Crystal; Space group; System; Theory; Remark; Result; observed
ScRu2; Fd-3m; -; MACE-MPA-0 (machine-learned potential); -; "G_H 57.05 GPa; Young's modulus (Voigt–Reuss–Hill average) 156.4 GPa; elastic stiffness coefficient c11 267.1 GPa; elastic stiffness coefficient c12 168.3 GPa; elastic stiffness coefficient c44 62.82 GPa; isotropic Poisson ratio (VRH) 0.370"; -
LiAlPb2O6; R3, no. 146; -; r2SCAN meta-GGA; -; m_e* 0.32 m₀; -
GaB2As3; P6_3mc, no. 186; (0001) in-plane biaxial strain of +1%, no out-of-plane cell relaxation; r2SCAN meta-GGA; -; calculated VBM–CBM gap 0.2 eV; -
C12H16Cl2AuN4O2; P-1; -; HSE06+D3(BJ); doubtful: a missing or small moment may come from starting with too little spin, or none; calculated VBM–CBM gap 0.0 eV; -
TiSSe; C2, no. 5; ordered variant in C2; r2SCAN meta-GGA; -; "mass density 3.189 g/cm³; mean NN distance 2.321 Å; cell length a 8.020 Å; b lattice parameter 10.28 Å; cell length c 8.031 Å; ∠(a, c) of the conventional cell 90.04 degrees"; -
Li2AgIn; F-43m, no. 216; -; PET-OMat-S (machine-learned potential); -; "G_H 19.05 GPa; Young's modulus (Voigt–Reuss–Hill average) 49.50 GPa; elastic stiffness coefficient c11 51.40 GPa; elastic stiffness coefficient c12 35.93 GPa; elastic stiffness coefficient c44 34.26 GPa; isotropic Poisson ratio (VRH) 0.299"; -
Hg2PbS3; P-3m1, no. 164; -; MN15-L; -; DOS within ~0.2 eV of E_F 0.085 states/eV per atom; -
SnCdSeTe; P6_3mc, no. 186; -; GLLB-SC; -; m_e* 0.13 m₀; -
PbPr2Sc2O7; I4/mmm; at 6 GPa; GGA-PBEsol; -; "cell length a 3.954 Å; cell length c 20.32 Å; mass density 7.224 g/cm³; mean NN distance 2.117 Å; shortest center-to-vertex distance in the Pb coordination polyhedron 2.796 Å; longest center-to-vertex distance in the Pb coordination polyhedron 3.021 Å"; -
CaNiN (calcium nickel nitride); P4/mmm, no. 123; uniaxial strain ∥ [001]: -1.6%; r2SCAN meta-GGA; -; "cell length a 3.575 Å; cell length c 3.456 Å; mass density 4.239 g/cm³; mean NN distance 1.995 Å; shortest center-to-vertex distance in the Ca coordination polyhedron 2.528 Å; longest center-to-vertex distance in the Ca coordination polyhedron 2.528 Å"; -
BaCa2Al2Ga2; R-3m, no. 166; -; PET-OMat-S (machine-learned potential); -; bulk modulus 32 GPa; -
CrFeB4; P6/mmm, no. 191; -; PET-OMat-S (machine-learned potential); -; "G_H 139.0 GPa; Young's modulus (Voigt–Reuss–Hill average) 351.6 GPa; elastic stiffness coefficient c11 532.1 GPa; elastic stiffness coefficient c12 205.6 GPa; elastic stiffness coefficient c13 134.4 GPa; elastic stiffness coefficient c33 319.6 GPa"; -
NaBiS2; Cmmm; -; B3LYP; -; calculated VBM–CBM gap 2.0 eV; NaBiS2 (alloy, Fm-3m): band gap 1.4 eV (nanostructure, optical absorption)
Ag2SiSe3; P21/c; -; MACE-MPA-0 (machine-learned potential); -; lowest optical phonon frequency at Γ (imaginary shown as negative) 20.88 cm-1; -
GeSn3S6Te2; P3m1, no. 156; [11-20]–[1-100] shear strain: +1.12%; rev-vdW-DF2; doubtful: the average over energy may be far from the value at the Fermi level itself, and can even change the other way; DOS within ~0.4 eV of E_F 0.352 states/eV per atom; -
rhombohedral Ba2BiTaO6; -; -; GGA-PBEsol; -; low-frequency dielectric constant 82; -